Benchmark for SrPtSi (P213)

Lattice constant a: expt.: 6.485 Å; 6.499 Å (single crystal, 293 K, single-crystal X-ray diffraction) | calculated: DFT (PBE) 6.541 Å; DFT (PBEsol) 6.472 Å